Simulation summary

Ga3Al3As5Sb (space group Cm) was studied in MACE-MPA-0+D3(BJ) (machine-learned potential), where its Voigt–Reuss–Hill shear modulus equals 32.47 GPa, its Hill-averaged Young's modulus equals 85.08 GPa, its ν_VRH equals 0.310, its Vickers hardness (empirical model) equals 4.903 GPa, its longitudinal sound speed in the polycrystalline material equals 5.064 km/s and its transverse sound velocity v_t of the polycrystalline aggregate equals 2.657 km/s.

Au2HgSnTe4 (space group I-42m) (pressurized to 1 GPa) was studied in LDA, where its DOS within ~0.2 eV of E_F equals 0.158 states/eV per atom.

Experimentally, BaAu2 (P6/mmm) has a = 4.804, c = 4.119 Å. Within r²SCAN, BaAu2 (space group P6/mmm) is found to have a cell length a of 4.847 Å, a c-axis length of 4.177 Å, a D_calc of 10.38 g cm⁻³ and a mean NN distance of 3.030 Å.

LiFeF4 (space group I41/amd) (at 7.5 GPa) was studied in mBJ (remark: not the ground state), where its computed electronic band gap equals 3.02 eV.

NaAgO (space group I4/mmm) (-1% [001] uniaxial strain) was studied in PET-MAD-S 1.6 (machine-learned potential), where its strain energy equals 0.437 meV/atom and its uniaxial normal stress (compression negative) equals -0.838 GPa.

AlB5N6 (space group P-6m2) was studied in PBE+D3(BJ), where its cell length a equals 2.643 Å, its c-axis length equals 20.21 Å, its D_calc equals 2.242 g cm⁻³ and its mean NN distance equals 1.526 Å.

BaBeTe2 (space group P3m1) was studied in PET-OMat-S+D3(BJ) (machine-learned potential), where its atomic volume equals 34.8 A^3/atom.

Experimentally, NiP2 (C2/c) has an optical gap of 0.73 eV (298 K). Within HSE06, monoclinic nickel diphosphide (space group C2/c) (remark: doubtful) is found to have a computed electronic band gap of 1.46 eV.